DFT results

[HSE06 with spin-orbit coupling] Bi₄SiTe₇ [P-3m1]: theoretical VBM–CBM gap = 0.0 eV
[r²SCAN+rVV10] Zr₃Fe₄Si₄(0 1 3) [Immm]: γ_surf = 2.4 J/m2
[r2SCAN] CrB-type strontium monosilicide: V/N = 28 Å³/atom; vs measured: volume = 27.64 Å³/atom (diffraction)
[G0W0@r²SCAN, before the exciton] Ba₃Sr₄O₇ [Immm]: theoretical fundamental gap from G0W0 without electron–hole interaction = 4.48 eV
[r2SCAN] Sr₂VO₄Br [Pbcm]: E_f = -3.0 eV per atom
[r2SCAN] OsGa3 [P42/mnm]: theoretical density = 9.30 g/cm3, energy relative to competing phases = -144 meV per atom, cohesion energy = 4.45 eV per atom
[r2SCAN] YCuOSe [P4/nmm]: V/N = 16 Å³/atom
[r²SCANh] K₂CuSb [Cmcm]: theoretical direct band gap = 2.01 eV, theoretical fundamental gap including spin–orbit effects = 1.82 eV, theoretical density = 3.36 g/cm3, energy relative to competing phases = -6 meV per atom
[r²SCANh] LiLaBi₂ [P4/nmm]: total magnetic moment per atom = 0.0 μB per atom
[r²SCAN+rVV10] D019 WIr₃: V/N = 14 Å³/atom; vs measured: volume = 14.35 Å³/atom (diffraction)
[DD-r²SCANH] KNd₂CuS₄ [Cmcm] (remark: 4f levels left out): DD-r2SCANH minimum direct gap minus fundamental gap = 0.12 eV
[r²SCAN+rVV10] Pb₁₅CoS₄₈(1 0 0) [Cm]: γ_surf = 0.3 J/m2
[r²SCANh] Sn₃GeO₅ [P2₁]: total magnetic moment per atom = 0.0 μB per atom
[r²SCAN, harmonic] SrTiTeO₆ [P-31c]: lowest Γ-point optical phonon frequency (r2SCAN, negative if imaginary) = 69 cm⁻¹, highest q = 0 phonon frequency from the analytic part of the r2SCAN dynamical matrix = 712 cm⁻¹, DFT (r2SCAN) frequency of the lowest-lying period-doubling lattice mode (imaginary taken as negative) = 44 cm⁻¹, most negative vibrational frequency with the r2SCAN meta-GGA (0 if all frequencies are real) = 0 cm⁻¹, upper limit of the r2SCAN phonon spectrum = 736 cm⁻¹, mean vibrational frequency from the r²SCAN functional = 380 cm⁻¹
[G0W0@r²SCAN (with r²SCAN's spin-orbit coupling added)] Ba₃Zn₅In₂O₁₁ [F-43m]: theoretical direct bandgap Eg,dir (G0W0 with SOC) = 3.82 eV, smallest vertical gap minus band gap by single-shot GW including spin-orbit effects = 0.00 eV
[r²SCAN+rVV10] potassium metatitanate [Pnma]: shear modulus μ = 15 GPa, modulus of elasticity = 41 GPa
[the study of a defect (r²SCAN+rVV10, against HSE06's band edges)] fluorosulfuryl azide [Cc], As at the S position: energy of formation of the defect with the Fermi energy at the gap centre, in the growth limit that favours it = 3.11 eV
[r²SCANh] ZrSnNb₂(PO₄)₆ [R3]: V/N = 14 Å³/atom
[r²SCAN+rVV10] ZnSnAsP [I2₁2₁2₁]: shear modulus μ = 39 GPa, modulus of elasticity = 99 GPa
[r2SCAN] beta-SnSe [Cmcm]: vertical energy spacing from the valence band edge to the next band below = 1.11 eV
[r2SCAN] CaCu₃MnRu₃O₁₂(10-11) [R-3]: DFT-r2SCAN H₂O adsorption energy = -0.87 eV, DFT-r2SCAN NH₃ adsorption energy = -1.88 eV, H₂O adsorption energy minus NH₃ adsorption energy with the r2SCAN meta-GGA functional = 1.012 eV
[r2SCAN] La₂₈IrPd₁₁ [Cm] (remark: the magnetic order is undecided): total magnetic moment per atom = 0.0 μB per atom
[HSE06] double perovskite NaCa₂IO₆: theoretical direct band gap = 5.20 eV
[r2SCAN] calcite-type ScBO3 [R-3c], (10-14) surface: ionization potential (IP) = 7.1 eV
[r2SCAN] ScTi₄N₅ [Immm]: theoretical density = 5.19 g/cm3, energy relative to competing phases = 13 meV per atom, cohesion energy = 6.65 eV per atom, DOS at the Fermi level = 0.37 per eV per atom
[r2SCAN] chernovite (yttrium arsenate), (1 0 0) facet: electron affinity (semilocal DFT) = 3.32 eV, ionisation potential from a semi-local functional = 8.19 eV
[r2SCAN] CePd₂Si₂ [I4/mmm]: theoretical density = 7.66 g/cm3, energy relative to competing phases = -53 meV per atom, cohesion energy = 5.24 eV per atom, DOS at the Fermi level = 0.63 per eV per atom
[r2SCAN] SrMg2Bi2 [P-3m1], (20-21) surface: γ_surf = 0.5 J/m2
[r²SCAN+rVV10] Ba₆Al₂O₈(O₂) [I4/m]: shear modulus μ = 23 GPa, modulus of elasticity = 62 GPa
[PBEsol] PtBiSb [P2₁3]: theoretical density = 12.19 g/cm3, energy relative to competing phases = 10 meV per atom, DOS at the Fermi level = 0.22 per eV per atom
[r²SCAN+rVV10] rock-salt lanthanum nitride: E_f = -1.6 eV per atom; vs measured: formation enthalpy = -72 kcal/mol (NaCl type)
[r2SCAN] CaLaNi17 [R3m]: theoretical VBM–CBM gap = 0.0 eV